First-principles data

formula  symmetry  case  theory  computed smallest direct gap [eV]  observed
Mg<sub>2</sub>HfTiO<sub>6</sub>  P4/mmm, #123  -  GGA-PBEsol  1.134  -
InGa3As4  Cm  -  rSCAN  0.393  In0.25Ga0.75As (alloy, F-43m): band gap 1.18 eV (film, strained on GaAs, optical measurement)
Pb<sub>2</sub>Sn<sub>8</sub>Se<sub>5</sub>Te<sub>5</sub>  Cm, #8  -1.6% biaxial strain in the (001) plane  HSE06 hybrid DFT  0.270  -
PbGe<sub>4</sub>Se<sub>3</sub>Te<sub>2</sub>  R3m, #160  -  HSEsol  0.929  -
Ta2O5  Pbam  -  r2SCAN meta-GGA  3.486  Ta2O5 (Amm2): band gap 4.0 eV (powder, diffuse reflectance)
LuIn3O6  Cm  -  GGA-PBEsol  1.340  -
LaPb<sub>2</sub>TaO<sub>6</sub>  C2/m, #12  -  GGA-PBE  2.006  -
Ga<sub>5</sub>Al<sub>3</sub>S<sub>8</sub>  P3m1, #156  -  r2SCAN meta-GGA  2.532  -
PbAs<sub>2</sub>S<sub>4</sub>  Pnma, #62  -  HSE06@PBE  1.567  -
MgCd<sub>4</sub>ZnTe<sub>6</sub>  Cm, #8  +0.5% biaxial strain in the (001) plane  DFT-LDA  0.776  -
TiO2  P42/nmc  -  GGA-PBE  2.484  TiO2 (anatase, I41/amd): smallest direct gap 3.5 eV
SnSiGe2  P-4m2  +1% biaxial strain in the (001) plane  PBE0  1.022  -
Li<sub>2</sub>TaNbO<sub>6</sub>  R-3, #148  -0.5% uniaxial strain along [11-20]  GGA-PBEsol  2.978  -
GeSi5C6  P3m1  +3% uniaxial strain along [11-20], other dimensions held  HSE06@PBE  4.082  -
Al2GaN3  P3m1  -  BLYP  3.399  Al2GaN3 (alloy, P63mc): band gap 4.87 eV (film, optical transmittance and reflectance)
defect chalcopyrite HgGa<sub>2</sub>S<sub>4</sub>  -  +1.5% biaxial strain in the (001) plane, other dimensions held  HSE06@PBE  2.609  unstrained HgGa2S4 (I-4): smallest direct gap 2.84 eV
Ga<sub>4</sub>Te<sub>3</sub>S  P3m1, #156  -1% biaxial strain in the (0001) plane  PBE0@PBE  1.443  -
GeZr2SiO8  Cmm2  on the lattice of HfZr2SiO8  GGA-PBE  2.075  -
Cu2ScAlO4  P-3m1  -  HSE06 hybrid DFT  3.653  -
LiNbO3-type LiTaO<sub>3</sub>  -  -  rev-vdW-DF2  3.884  smallest direct gap 4.9 eV (298 K)
Ga<sub>3</sub>Al<sub>2</sub>P<sub>5</sub>  Cm, #8  -3% uniaxial strain along [100], other dimensions held  HSE06@PBE  2.797  -
WTe<sub>2</sub>  -  atomically thin sheet, +0.75% biaxial strain in its plane  SCAN  1.109  -
BaSiO<sub>3</sub>  Amm2, #38  +1% biaxial strain in the (001) plane  GGA-PBE  3.402  -
SnCO<sub>4</sub>  I-4, #82  +1.2% biaxial strain in the (001) plane  r2SCAN meta-GGA  3.727  -